Simulation summary

Pb₄SiC₅ (#160) | rev-vdW-DF2 | density of states N(E) averaged over approximately EF ± 0.2 eV: 0.365 states/eV per atom
ScSi2 (P6/mmm) | HSE06 | density of states N(E) averaged over approximately EF ± 0.2 eV: 0.478 states/eV per atom | mean magnitude of the group velocity on the Fermi surface: 7.843 10⁵ m/s
Mo₃PtB₄ (#47), uniaxial strain ε = +1.5% along [100] | r2SCAN | density of states N(E) averaged over approximately EF ± 0.2 eV: 0.452 states/eV per atom | strain energy: 2.019 meV/atom | uniaxial stress (tension positive): 4.319 GPa
V₄CrMn (#123) | MN12-SX | density of states N(E) averaged over approximately EF ± 0.2 eV: 0.506 states/eV per atom
Zr₃AlC (#221), (001) plane strained biaxially by +0.5% | r2SCAN | density of states N(E) averaged over approximately EF ± 0.2 eV: 0.429 states/eV per atom | strain energy: 0.922 meV/atom | average in-plane normal stress (+ tensile, − compressive): 1.583 GPa
MoOs3 (Pmmn), +1.5% biaxial strain in the (100) plane | r2SCAN | density of states N(E) averaged over approximately EF ± 0.2 eV: 0.737 states/eV per atom | strain energy: 14.16 meV/atom | average in-plane normal stress (+ tensile, − compressive): 10.22 GPa
TiOCl (#59), uniaxially strained by -2.25% along [010], zero transverse strain | r2SCAN+rVV10 (remark: doubtful: the average over energy may be far from the value at the Fermi level itself, and can even change the other way) | density of states N(E) averaged over approximately EF ± 0.2 eV: 0.499 states/eV per atom
V₆CrRu (#65) | MS2 | density of states N(E) averaged over approximately EF ± 0.2 eV: 1.089 states/eV per atom
CoPd₃ (#166), at a pressure of 10 GPa | PBEsol | density of states N(E) averaged over approximately EF ± 0.2 eV: 1.047 states/eV per atom | mean magnitude of the group velocity on the Fermi surface: 3.643 10⁵ m/s | spin polarization near EF: -44.76 % | max. atomic spin moment ms: 1.972 μB | atomic orbital magnetic moment (most magnetic element): 0.105 μB; vs experiment: CoPd3 (alloy, Fm-3m) at ambient pressure: ordered moment 2 μB (for Co, neutron diffuse scattering)
MgNb₂B₆ (#191) | TPSS | density of states N(E) averaged over approximately EF ± 0.2 eV: 0.165 states/eV per atom
TiNi₆Ga (#123) | HLE17 | density of states N(E) averaged over approximately EF ± 0.2 eV: 0.567 states/eV per atom
CO2 (Fm-3m), at 4 GPa | LDA | density of states N(E) averaged over approximately EF ± 0.2 eV: 0.559 states/eV per atom | mean magnitude of the group velocity on the Fermi surface: 4.306 10⁵ m/s | enthalpy difference with respect to the P42/mnm structure: 3289 meV/atom
CdAlH₅ (#71) | PBEsol | density of states N(E) averaged over approximately EF ± 0.2 eV: 0.027 states/eV per atom
Mo₂VSi₂ (#127) | LDA | density of states N(E) averaged over approximately EF ± 0.2 eV: 0.856 states/eV per atom
PbGeSi (#164) | r2SCAN | density of states N(E) averaged over approximately EF ± 0.2 eV: 0.411 states/eV per atom
MoCrGaC (P-3m1) | r2SCAN+rVV10 | density of states N(E) averaged over approximately EF ± 0.2 eV: 0.682 states/eV per atom
TaPt₂Pd (#59), (001) plane strained biaxially by +0.8% | r2SCAN | density of states N(E) averaged over approximately EF ± 0.2 eV: 0.416 states/eV per atom | strain energy: 2.765 meV/atom | average in-plane normal stress (+ tensile, − compressive): 3.470 GPa
NiAs-type PtSn (#194), +2.4% shear deformation between [112̄0] and [11̄00] | r2SCAN | density of states N(E) averaged over approximately EF ± 0.2 eV: 0.351 states/eV per atom | mean magnitude of the group velocity on the Fermi surface: 10.14 10⁵ m/s | strain energy: 0.812 meV/atom | shear stress σs: 0.576 GPa
Nb2C (P-3m1), +2.4% shear strain between [1-100] and [11-20] | r2SCAN+rVV10 | density of states N(E) averaged over approximately EF ± 0.2 eV: 0.333 states/eV per atom | mean magnitude of the group velocity on the Fermi surface: 3.260 10⁵ m/s
Ta₂Se₃ (#11), (001) plane strained biaxially by +3% | HISS | density of states N(E) averaged over approximately EF ± 0.2 eV: 0.265 states/eV per atom | strain energy: 16.26 meV/atom | average in-plane normal stress (+ tensile, − compressive): 3.813 GPa
Hf2VPt (P4/mmm) | rSCAN | density of states N(E) averaged over approximately EF ± 0.2 eV: 1.004 states/eV per atom | mean magnitude of the group velocity on the Fermi surface: 3.680 10⁵ m/s
CaAg₆Sn₂ (#123) | HSEsol+SOC | density of states N(E) averaged over approximately EF ± 0.2 eV: 0.211 states/eV per atom
Pt6GaGe (I-42m) | PBEsol+SOC | density of states N(E) averaged over approximately EF ± 0.2 eV: 0.579 states/eV per atom
PdSn4 (Ccce) | LAK (remark: doubtful) | density of states N(E) averaged over approximately EF ± 0.2 eV: 0.363 states/eV per atom
T′-La2CuO4 (I4/mmm), +1.6% biaxial strain in the (100) plane, other dimensions held | optB88-vdW+U | density of states N(E) averaged over approximately EF ± 0.2 eV: 0.211 states/eV per atom
Ta₃Cr₂Rh (#123), at the lattice parameters of Ta₃Mo₂Rh | PBEsol | density of states N(E) averaged over approximately EF ± 0.2 eV: 0.785 states/eV per atom
MoCo7 (P-6m2) | PBEsol+SOC | density of states N(E) averaged over approximately EF ± 0.2 eV: 0.917 states/eV per atom | max. atomic spin moment ms: 1.552 μB | maximum absolute site-resolved orbital moment m_orb: 0.069 μB
PbSnGePAs (#1), at the lattice parameters of CdSnGePAs | r2SCAN+rVV10 | density of states N(E) averaged over approximately EF ± 0.2 eV: 0.317 states/eV per atom
PdCo₂PtSn₂ (#156) | r2SCAN+rVV10 | density of states N(E) averaged over approximately EF ± 0.2 eV: 0.410 states/eV per atom | spin polarization near EF: -30.44 % | max. atomic spin moment ms: 1.749 μB
ordered In₀.₇₅Ga₀.₂₅As (#139), at a pressure of 0.5 GPa | MN15-L | density of states N(E) averaged over approximately EF ± 0.2 eV: 0.543 states/eV per atom
V3CP (Cmcm) | r2SCAN | density of states N(E) averaged over approximately EF ± 0.2 eV: 0.689 states/eV per atom
Rh₂Al₃ (#164) | HSE06 | density of states N(E) averaged over approximately EF ± 0.2 eV: 0.486 states/eV per atom | arithmetic mean of the Voigt and Reuss shear moduli: 52.03 GPa | isotropic Young's modulus in the Voigt–Reuss–Hill (VRH) scheme: 141.1 GPa | C11: 244.4 GPa | C12: 121.6 GPa | C13: 113.1 GPa